Calculated properties

Within HSE12s, the (101) surface of Ta<sub>5</sub>W<sub>4</sub>Al (P4/mmm) (9.6 Å thick film) is found to have a calculated E<sub>gap</sub> of 0.00 eV.
Be<sub>3</sub>Mn<sub>4</sub>Si<sub>3</sub>O<sub>12</sub>S (P-43n) was studied in PBEsol+DMFT (remark: not the ground state), where its calculated E<sub>gap</sub> equals 4.60 eV.
A film, in (101) orientation, of CaGe<sub>3</sub> (approximately 13 Å thick, with Si on the outermost Ge sites) was studied in HSE12s, where its calculated E<sub>gap</sub> equals 0.00 eV.
Within PBEsol, the (100) surface of InGa<sub>3</sub>Al<sub>2</sub>As<sub>6</sub> (C2) (12.1 Å thick film) is found to have a calculated E<sub>gap</sub> of 0.89 eV.
The (110) surface of Nb<sub>2</sub>MoCo (Fm-3m) (6.6 Å thick film) was studied in HISS, where its calculated E<sub>gap</sub> equals 0.00 eV.
A film, in (10-10) orientation, of Co<sub>2</sub>Ni<sub>2</sub>Cu (around 8 Å in thickness, indices relative to the ordered structure's axes, outermost Ni exchanged for Pt) was studied in HSE12s, where its calculated E<sub>gap</sub> equals 0.00 eV.
Within HSE06, the (100) surface of MgLaZnIn<sub>2</sub> (I-4m2) (4.5 Å thick film) is found to have a calculated E<sub>gap</sub> of 0.00 eV.
Within HSE06, the (100) surface of Ga<sub>5</sub>N<sub>2</sub>P<sub>3</sub> (Imm2) (3.6 Å thick film) is found to have a calculated E<sub>gap</sub> of 3.01 eV.
The (100) surface of WPt<sub>3</sub> (Pmmn) (6.8 Å thick film) was studied in optB88-vdW, where its calculated E<sub>gap</sub> equals 0.00 eV.
In the lab, AsS (P21/c) shows a band gap of 2.4 eV (single crystal, photoconductivity threshold). AsS (C2/m) was studied in rVV10, where its calculated E<sub>gap</sub> equals 0.00 eV.
The (100) surface of SrMg<sub>2</sub>PtSi (I4mm) (6.6 Å thick film) was studied in HSE06, where its calculated E<sub>gap</sub> equals 0.00 eV.
Within AM05, CoPtCu<sub>2</sub> (I4/mmm) is found to have a calculated E<sub>gap</sub> of 0.00 eV.
Within HSE06, the (010) surface of TiCoAl4 (Amm2) (3.9 Å film) is found to have a calculated E<sub>gap</sub> of 0.00 eV.
Ca2SnTe3 (P-3m1) was studied in GW (G0W0@r2SCAN), where its calculated E<sub>gap</sub> equals 1.90 eV.
Mg<sub>3</sub>ZnN (Pm-3m) was studied in PBEsol, where its calculated E<sub>gap</sub> equals 0.00 eV.
When Ba2IrO4 (I4/mmm) is measured, the band gap is 0.11 eV (film, 295 K, optical absorption edge). The (100) surface of Ba2IrO4 (I4/mmm) (4.0 Å film) was studied in SCAN+rVV10, where its calculated E<sub>gap</sub> equals 0.00 eV.
Within r²SCAN, the (110) surface of La<sub>3</sub>ScZn<sub>4</sub> (P4/mmm) (7.4 Å thick film) is found to have a calculated E<sub>gap</sub> of 0.00 eV.
FePt2Ni (C2/m) was studied in rev-vdW-DF2, where its calculated E<sub>gap</sub> equals 0.00 eV.
Within r²SCAN, the (0001) surface of RhPt3Sb8 (R-3) (11.1 Å film) is found to have a calculated E<sub>gap</sub> of 0.00 eV.
The (11-20) surface of RbLiHgF<sub>6</sub> (P312) (8.1 Å thick film) was studied in HSE06, where its calculated E<sub>gap</sub> equals 0.59 eV.
The (110) surface of ZrAuGa (Pnma) (5.2 Å film) was studied in HSEsol+SOC, where its calculated E<sub>gap</sub> equals 0.00 eV.
Mg6STe3Se2 (C2/m) was studied in HSE06, where its calculated E<sub>gap</sub> equals 1.71 eV.
As measured, bulk PtS2 (P-3m1) has a band gap of 0.95 eV (layer-type structure). The (001) surface of PtS<sub>2</sub> (Fd-3m) (10.0 Å thick film) was studied in r²SCAN, where its calculated E<sub>gap</sub> equals 0.52 eV.
Within r²SCAN, the (110) surface of V<sub>3</sub>C (Cmcm) (8.4 Å thick film) is found to have a calculated E<sub>gap</sub> of 0.00 eV.